Computed values

MgCd2Zn2Te5 [Imm2], -2% biaxial strain in the (001) plane by PBEsol => lattice parameter along the a axis 4.358 Å, cell length b 4.364 Å, unit-cell parameter c 32.53 Å, crystallographic density D$_{x}$ 5.463 g/cc, average nearest-neighbor distance 2.691 Å, minimum first-shell coordination distance d$_{min}$ of Mg 2.758 Å
ordered Sc$_{0.75}$Al$_{0.25}$N [Pmmm, orthorhombic], (100) biaxial strain, ε = +0.75% by MACE-MPA-0 (machine-learned potential) => lowest optical phonon frequency at Γ (imaginary shown as negative) -126.5 cm⁻¹
InGaSb2 [P3m1], +3% uniaxial strain along [1-100], other dimensions held by PET-OMAD-S (machine-learned potential) (remark: without LO-TO splitting) => highest-frequency Γ mode without LO–TO splitting 190 cm⁻¹
spinel CdCr2Se4 [Fd-3m] by PBE => largest single-site spin moment (m$_{max}$) 2.885 μ_B
ordered Ti$_{0.5}$Zr$_{0.5}$C [P4/mmm, tetragonal] by PBE => average volume per atom 12 A^3/atom
ordered Ga$_{0.5}$Al$_{1.5}$O$_{3}$ [R3, rhombohedral], +3% uniaxial deformation along [0001], cell otherwise fixed by PBEsol => E(ε) − E(0) 9.993 meV per atom, σ$_{uniaxial}$ (tensile > 0) 12.39 GPa
ZrAs2 [Pnma], +3% biaxial strain in the (100) plane by PBE => average volume per atom 20 A^3/atom [experiment: unstrained ZrAs2 (Pnma): volume = 18.87 Å³/atom (diffraction)]
HfSnS$_{4}$ [P$\bar{4}$m2, tetragonal], under an applied pressure of 1.5 GPa by PBEsol => average volume per atom 20 A^3/atom